Calculated properties

Within PET-OMAD-S (machine-learned potential), Bi substituting for Se in Pb3SnSeTe3 in P4/mmm (1 in 4) is found to have a substitution energy of 1.34 eV.
A C_N center (next to 6 Mo) in molybdenum chromium nitride Mo3CrN4 in P-6m2 (1 in 16) was studied in DFT (r2SCAN) (remark: doubtful), where its density of states within about 0.4 eV of the Fermi level equals 0.504 states/eV per atom.
HfZrGeSiO8 in Pm was studied in DFT (PBEsol), where its density equals 6.510 g/cm³, its mean distance to the nearest neighbour equals 1.901 Å, its lattice constant a equals 4.536 Å, its lattice constant b equals 3.040 Å, its lattice constant c equals 9.222 Å and its β of the conventional cell equals 90.52 °.
Within DFT (PBE), the vanadium tin selenide VSnSe4 in P2/m (remark: doubtful: it includes the strain energy of another functional's geometry) is found to have a formation energy of -0.45 eV per atom.
Within rSCAN, Zr2HfGeO8 in I-4 (remark: doubtful: it includes the strain energy of another functional's geometry) is found to have a formation energy of -3.36 eV per atom.
the titanium tantalum silicide TiTaSi4 in C2 was studied in DFT-LDA, where its density of states within about 0.4 eV of the Fermi level equals 0.412 states/eV per atom.
Within DFT-LDA, a sheet of BiSbS3 in C2/m (1 layer) is found to have an ionization potential of 6.18 eV.
BiSbTe3 in R-3m was studied in DFT-LDA (remark: doubtful: the gap is so narrow that the bands may be crossed or inverted), where its calculated smallest direct gap equals 0.021 eV.
The (11-20) surface of MgZnSSe in P3m1 (8.1 Å film) was studied in RPBE, where its calculated smallest direct gap equals 2.699 eV.
Within hybrid DFT (HSE06), the (11-20) facet of CsRbClI in R3m (10.2 Å film) is found to have a calculated band gap of 4.46 eV.
The (010) facet of GeSi2N4 in P21/m (5.9 Å film) was studied in PET-MAD-S 1.6 (machine-learned potential), where its surface energy equals 2.64 J/m².
Within DFT (PBEsol), the (010) surface of Zr6CN5 in Cmmm (13.7 Å film) is found to have a work function of 2.39 eV.
Within DFT (PBEsol), ordered Ge0.75Sn0.25 in P-3m1 is found to have a lattice constant a of 4.165 Å, a lattice constant c of 13.68 Å, a density of 5.438 g/cm³, a mean distance to the nearest neighbour of 2.503 Å and a shortest distance between two atoms other than H of 2.463 Å.
Within HSE03, a neutral He interstitial in Na3PaF8 in I4/mmm (24-atom cell) is found to have a calculated widest gap near the Fermi level of 6.438 eV and a calculated gap between filled and empty levels of 6.438 eV.
A V_In (q = 0) center (2-fold site) in intermetallic KCo2In9 in P6/mmm (24-atom cell, from the pure elements) was studied in DFT (PBE), where its formation energy equals 1.55 eV.
A free-standing 2D crystal of Bi2Sb4Se6Te3 in C2/m (1 layer) was studied in DFT-LDA, where its cleavage energy equals 0.30 J/m².
Within DFT (PBEsol), hcp Mg in P63/mmc is found to have a volume of 22.4 Å³ per atom. Measurements on Mg (P63/mmc) find a volume of 23.79 Å³/atom (diffraction).
Cd2SbPS6 in Cm was studied in PBE+D3, where its mean electron effective mass equals 0.24 electron masses.
Hg substituting for Zn (site 3 of 3) in Mg3Zn3S5Se in P3m1 (1 in 9) was studied in DFT (PBEsol), where its substitution energy equals 1.20 eV.
The (001) facet of intermetallic Fe2Co3 in I4/mmm (7.1 Å film) was studied in DFT (PBE) (remark: doubtful), where its density of states within about 0.2 eV of the Fermi level equals 0.684 states/eV per atom.
A neutral Al vacancy in wurtzite AlP in P63mc (48-atom cell) was studied in DFT (PBE) (remark: doubtful), where its net spin moment of the cell equals 2.925 μB.
Within DFT (PBE), a V_P (q = 0) center (site 1 of 2) in ordered NbAs0.25P0.75 in C2 (32-atom cell) is found to have a mean outward shift of the defect site's first shell of neighbours of 0.021 Å and a largest shift of a host atom of 0.054 Å.
Within DFT-LDA, the (001) surface of Ti2Ag in I4/mmm (5.9 Å film) is found to have a mean distance to the nearest neighbour of 2.802 Å, a distance between the film's outermost nuclei of 3.890 Å and a shortest distance between two atoms of 2.802 Å.
The (111) surface of vacancy-ordered double perovskite Rb2SnBr6 in Fm-3m (18.4 Å film) was studied in DFT-LDA (remark: doubtful: it includes the strain energy of another functional's geometry), where its surface energy equals 0.10 J/m².